DFT results

With HSE06@PBE, we obtain for orthorhombic Cs2SiP2 in Ibam (-1% uniaxial strain along [010]) a calculated energy gap of 2.08 eV.
With DFT-PBEsol, we obtain for monoclinic cobalt monogermanide (+1.5% biaxial strain in the (001) plane) a calculated energy gap of 0.00 eV. Measurements on unstrained CoGe (P213) find a band gap of 0 eV (metallic, no gap).
Calculations on rhombohedral Ta4ZrCN4 in R3m (at 7.5 GPa) with DFT-r2SCAN yield a calculated energy gap of 0.00 eV.
Calculations on TaNb2ReS8 in P2/m with r2SCAN+D3(BJ) yield a calculated energy gap of 0.00 eV.
Calculations on pyrite-type ruthenium disulfide (-1.5% biaxial strain in the (001) plane) with HSE06@PBE yield a calculated energy gap of 1.66 eV. When unstrained RuS2 (laurite, Pa-3) is measured, the band gap is 1.4 eV (approximate value).
Calculations on a sheet of Sb2STe2 (+1.5% biaxial strain in its plane) with PBE+D3 (remark: doubtful: the k-points may have missed a band edge, or a crossing of bands) yield a calculated energy gap of 0.79 eV.
Calculations on trigonal Cd2HgF6 in P-3m1 with DFT-r2SCAN yield a calculated energy gap of 2.49 eV.
With DFT-PBE, we obtain for monoclinic CoCrGe2 in P21 a calculated energy gap of 0.00 eV.